r²SCAN predicts that tetragonal MgLa14Bi intermetallic [P4/mmm] has a lattice parameter along the a axis of 7.244 Å and a lattice constant c of 10.68 Å.

LDA predicts that a P atom occupying a Se lattice site in rhombohedral Ni3InSnSe2 (nickel indium tin selenide) [R-3m] (1 out of 8) (remark: doubtful: it includes the strain energy of another functional's geometry) has a ΔE_sub of -0.10 eV.

r²SCAN+D3(BJ) predicts that a nanosheet of 4H(a)-TaSe2 (layer count 3) (remark: doubtful: the cells may differ in a second way, such as a distortion that only some of them made, so their differences needn't come from the stated change) has a workfunction of 5.58 eV. In the lab, TaSe2 (P63/mmc) shows a work function of 5.5 eV (film, 4 layers, in-situ ultraviolet photoemission).

PBEsol gives a neutral Te-site vacancy (site 1 of 5) in trigonal Cd2Hg4STe5 [P3m1] (36-atom simulation cell) a calculated HOMO-LUMO energy gap ΔE_HL of 0.000 eV.